First-principles data

formula  symmetry  theory  remark  result  measured
pyrite-type SiO2  Pa-3  HSE06  without LO-TO splitting  highest-frequency Γ mode without LO–TO splitting 843 cm⁻¹  SiO2 (rutile (stishovite), P42/mnm): highest zone-centre phonon 967 cm⁻¹ (Raman scattering)
LaAg4Si2  I4/mmm  PET-OMat-S (machine-learned potential)  -  lowest optical-branch frequency at the BZ center (negative for an imaginary mode) -50.46 cm⁻¹  -
LaHgPO  P4/nmm  LDA  doubtful: the gap is so narrow that the bands may be inverted  hole effective mass mh* harmonically averaged over directions 0.289 m₀  -
BaAgCuAs2  I-4m2  PET-OMAD-S (machine-learned potential)  -  V/N 21.3 A^3/atom  -
Ti5Pt3  P-4m2  PBEsol  -  E_f -0.84 eV atom⁻¹  -
Cu2CdSiSe2Te2  C2  PET-MAD-S 1.6 (machine-learned potential)  -  E_f -0.35 eV atom⁻¹  -
PdAl4Si  R-3m  OFR2  -  E_f -0.30 eV atom⁻¹  -
KPS2  P-3m1  PET-OMat-S+D3(BJ) (machine-learned potential)  without LO-TO splitting  highest-frequency Γ mode without LO–TO splitting 364 cm⁻¹  -